DFT results

formula & symmetry & system & experimental value & functional & result \\
\hline
sodium copper telluride NaCu$_{2}$Te$_{2}$ & No. 164 & (10$\bar{1}$0) slab & - & r2SCAN+rVV10 & surface energy 0.42 J/m2 \\
Bi2CuFeO6 & R3 & - & - & r2SCAN+U & free path beyond which half of the heat is carried at 300 K by the Boltzmann equation in r2SCAN+U 45.6 nm; share of the heat-carrying phonons' scattering that is by four-phonon collisions at 300 K by the Boltzmann equation in r2SCAN+U 9.3 % \\
Ho$_{2}$SBr$_{2}$ & No. 166 & - & - & rev-vdW-DF2 & volume 25.4 Å³/atom \\
scheelite-type strontium molybdate & - & - & linear thermal expansion coefficient = 11.5 10⁻⁶/K (powder, 298 to 1273 K, high-temperature X-ray diffraction) & fully quasi-harmonic phonons in HSE06 (with r2SCAN's k-mesh correction) & mean linear thermal expansion at 300 K in the full quasi-harmonic approximation by HSE06 15.4 10⁻⁶/K \\
HfZr$_{2}$Zn intermetallic & No. 63 & - & - & r²SCAN & magnetic moment 0.00 μB/atom \\
Zr4ON & P-3m1 & - & - & r²SCAN & density 6.73 g/cm³; energy above competing phases 53 meV/atom; cohesive energy 6.70 eV/atom; states at Fermi level 0.50 per eV per atom \\
indium bismuth telluride InBi$_{2}$Te & No. 123 & - & - & r2SCAN+rVV10 & bulk modulus 50 GPa \\
Y5N4 & P-3m1 & (01-14) surface & - & r²SCAN & surface energy 1.06 J/m2 \\
calcium beryllium oxide CaBeO$_{2}$ & No. 152 & (02$\bar{2}$1) slab & - & r²SCAN & surface energy 1.42 J/m2 \\
double perovskite MoMnBa$_{2}$O$_{6}$ & - & - & - & r2SCAN+U with independent particles and r2SCAN+U's gap & electronic permittivity by independent particles 5.62; absorption coefficient at 589 nm 3.29 per μm; limiting solar efficiency of a film 30 nm thick 2.99 % \\
monoclinic N2O4 & P21/c & - & - & HSE & calculated least direct gap 4.25 eV \\
Ti$_{3}$ON & No. 44 & - & - & r2SCAN+rVV10 & magnetic moment 0.00 μB/atom \\
Ti$_{3}$MnCo$_{4}$ intermetallic & No. 166 & (0001) slab & - & r²SCAN & surface energy 2.76 J/m2 \\
NbMoAl$_{6}$ intermetallic & No. 123 & - & - & r²SCAN & volume 15.4 Å³/atom \\
wolframite-type ScTaO4 & P2/c & - & - & r2SCAN+rVV10 & calculated band gap 4.66 eV \\
ZnBeSi$_{2}$As$_{4}$ & No. 82 & - & - & HSE & calculated band gap 1.76 eV \\